First-principles data

1. CuAu-ordered Ga$_{0.5}$In$_{0.5}$P [P$\bar{4}$m2]: DFT-PBEsol (remark: doubtful) mean electronic dielectric constant ε$_{∞}$ 11.32
2. orthorhombic BaTiO$_{3}$, under an applied pressure of 9 GPa: DFT (LDA) mean electronic dielectric constant ε$_{∞}$ 6.317, directionally averaged long-wavelength refractive index 2.514 [lab value: BaTiO3 (P4mm) at ambient pressure: electronic permittivity = 5.4; BaTiO3 (orthorhombic, Amm2) at ambient pressure: refractive index = 2.395 (at 589 nm, least principal value)]
3. BaH2 [Pnma]: DFT (LDA) mean electronic dielectric constant ε$_{∞}$ 4.631
4. NaSbO$_{2}$ [P4mm], (110) plane strained biaxially by +2%: DFT-PBEsol (remark: doubtful) mean electronic dielectric constant ε$_{∞}$ 6.756, directionally averaged long-wavelength refractive index 2.599
5. YSc$_{2}$In$_{2}$N$_{5}$ [Immm]: DFT-PBE (remark: doubtful) mean electronic dielectric constant ε$_{∞}$ 10.19, directionally averaged long-wavelength refractive index 3.192
6. SrAg$_{2}$ZrSe$_{4}$ [Cmm2]: DFT-PBE (remark: doubtful) mean electronic dielectric constant ε$_{∞}$ 8.256
7. K$_{2}$PdC$_{2}$ [P$\bar{3}$m1], -2.25% (10$\bar{1}$0) biaxial strain, out-of-plane dimension fixed: DFT-PBEsol (remark: doubtful) mean electronic dielectric constant ε$_{∞}$ 6.304, directionally averaged long-wavelength refractive index 2.511
8. B4 ZnO, under uniaxial strain of +2% in the [0001] direction: DFT-PBEsol (remark: doubtful) mean electronic dielectric constant ε$_{∞}$ 5.888 [lab value: unstrained ZnO (P63mc): electronic permittivity = 3.72]
9. CaFCl [F$\bar{4}$3m]: AM05 mean electronic dielectric constant ε$_{∞}$ 2.832, directionally averaged long-wavelength refractive index 1.683, linear birefringence (e-ray index minus o-ray index) 0.000 [lab value: CaFCl (phase not stated): refractive index = 1.668 (at 589 nm, middle principal value)]
10. ZrSiC2 [P3m1], +0.8% biaxial strain in the (0001) plane: r2SCAN+D3(BJ)-ATM (remark: doubtful) mean electronic dielectric constant ε$_{∞}$ 12.58, directionally averaged long-wavelength refractive index 3.547
11. zinc-blende GaN, (001) plane strained biaxially by +0.8%: DFT (LDA) mean electronic dielectric constant ε$_{∞}$ 5.939 [lab value: unstrained GaN (zinc blende, F-43m): electronic permittivity = 5.35 (single crystal, 300 K)]
12. willemite-II Si$_{3}$N$_{4}$ [I$\bar{4}$3d], under an applied pressure of 12 GPa: DFT (LDA) mean electronic dielectric constant ε$_{∞}$ 4.637 [lab value: Si3N4 (phase not stated) at ambient pressure: electronic permittivity = 4]
13. wurtzite CdTe [P6$_{3}$mc]: DFT-PBEsol (remark: doubtful) mean electronic dielectric constant ε$_{∞}$ 8.946, directionally averaged long-wavelength refractive index 2.991 [lab value: CdTe (F-43m): electronic permittivity = 7.1, refractive index = 2.75 (below the absorption edge)]
14. ordered In$_{0.75}$Ga$_{0.25}$S [Pm]: PBE+D3(BJ) (remark: doubtful) mean electronic dielectric constant ε$_{∞}$ 7.026, directionally averaged long-wavelength refractive index 2.651
15. cubic SrSnO$_{3}$ [Pm$\bar{3}$m], +2% [001] uniaxial strain, lateral dimensions fixed: DFT-PBE mean electronic dielectric constant ε$_{∞}$ 4.582, directionally averaged long-wavelength refractive index 2.140, lowest zone-centre optic mode frequency (negative when imaginary) -25.34 1/cm
16. ordered In$_{0.5}$Al$_{0.5}$N [P3m1], in the unit cell of GaAlN$_{2}$: DFT-PBE (remark: doubtful) mean electronic dielectric constant ε$_{∞}$ 5.864, directionally averaged long-wavelength refractive index 2.421
17. InGaN2 [R-3m], on the lattice of InAlN2: DFT-PBE (remark: doubtful) mean electronic dielectric constant ε$_{∞}$ 8.959, directionally averaged long-wavelength refractive index 2.993
18. ordered SnSe$_{1.25}$S$_{0.75}$ [Cm]: r2SCAN+D3(BJ) (remark: doubtful) mean electronic dielectric constant ε$_{∞}$ 9.359, directionally averaged long-wavelength refractive index 3.059
19. zinc-blende CdS [F$\bar{4}$3m], under an applied pressure of 2 GPa: DFT-PBEsol (remark: doubtful) mean electronic dielectric constant ε$_{∞}$ 6.512, directionally averaged long-wavelength refractive index 2.552 [lab value: CdS (hawleyite, F-43m) at ambient pressure: refractive index = 2.5 (at 589 nm); CdS (zincblende, F-43m) at ambient pressure: electronic permittivity = 5.27]
20. HfO$_{2}$ [P4$_{2}$/nmc]: DFT-PBEsol mean electronic dielectric constant ε$_{∞}$ 5.180, directionally averaged long-wavelength refractive index 2.276, linear birefringence (e-ray index minus o-ray index) -0.111 [lab value: HfO2 (phase not stated): electronic permittivity = 4 (from refractive index squared), refractive index = 1.95 (infrared)]
21. SrZnAsF [P4/nmm], in the unit cell of SrZnPF: DFT-PBEsol (remark: doubtful) mean electronic dielectric constant ε$_{∞}$ 8.348, directionally averaged long-wavelength refractive index 2.889
22. ordered Sc$_{0.5}$Al$_{0.5}$N [P3m1]: DFT (LDA) mean electronic dielectric constant ε$_{∞}$ 5.943, directionally averaged long-wavelength refractive index 2.438, linear birefringence (e-ray index minus o-ray index) -0.004
23. chalcopyrite MgSiP$_{2}$ [I$\bar{4}$2d]: DFT-PBEsol (remark: doubtful) mean electronic dielectric constant ε$_{∞}$ 8.856, directionally averaged long-wavelength refractive index 2.976 [lab value: electronic permittivity = 7.423 (single crystal, in the basal plane, ellipsometry)]
24. K$_{2}$VNbO$_{6}$ [Fm$\bar{3}$m]: DFT-PBEsol (remark: doubtful) mean electronic dielectric constant ε$_{∞}$ 10.06, directionally averaged long-wavelength refractive index 3.172